Computed values

Cs2NaGaH6 (Fm-3m)
functional: DFT (PBEsol)
enthalpy of formation: -0.19 eV per atom

MnGeF6 (#225)
functional: r²SCAN+U+rVV10
D_calc: 3.41 g/cm3
E_compound − E_competing phases: 33 meV per atom

ZrPH (#187)
functional: r²SCAN+rVV10
enthalpy of formation: -1.19 eV per atom

KSrRh4As4 (#123)
functional: DFT (r2SCAN)
volume per atom: 20.7 Å³ per atom

ScPtIn (#189)
functional: DFT (r2SCAN)
total magnetic moment per atom: 0.00 μ_B/atom

ZrCo3B2 (#191), spin polarisation off
functional: DFT (r2SCAN)
volume per atom: 10.2 Å³ per atom
experimental value: ZrCo3B2 (P6/mmm): volume 10.39 Å³/atom (diffraction)

K2AgFeI6 (C2)
functional: r²SCAN+rVV10
enthalpy of formation: -0.81 eV per atom

Ca5Mg4In (#83)
functional: DFT (r2SCAN)
D_calc: 2.24 g/cm3
E_compound − E_competing phases: 41 meV per atom
cohesive energy E_c: 2.16 eV per atom
electronic DOS g(E_F): 0.72 per eV per atom